Computed values

AgMnV2O6 [Cmcm] / PBE+U / net spin moment: 0.60 μB/atom
Li2PtGa [F-43m] / r2SCAN / ΔEf: -0.69 eV atom⁻¹
TiNbAlC [P-3m1] / LDA / density of states within about 0.2 eV of the Fermi energy: 0.310 states/eV per atom
Sr3PSb [Pmm2] / PET-OMAD-S (machine-learned potential) (remark: without LO-TO splitting) / highest optical phonon frequency at Γ: 230 cm-1
CoAl2 [Fddd] / RPBE / density of states within about 0.4 eV of the Fermi energy: 0.655 states/eV per atom
Sb2O3 [Fdd2] / PBEsol / cell volume per atom: 20.9 A^3/atom [experimental value: Sb2O3 (Fd-3m): volume = 17.10 Å³/atom (diffraction)]
Ge9Si [I-4m2], [001]–[110] shear strain: +1.12% / LDA / strain-induced change in total energy: 0.561 meV atom⁻¹ / shear stress τ: 0.730 GPa
SnSi3O8 [C2/m] / HSE06@PBE / calculated energy gap: 5.02 eV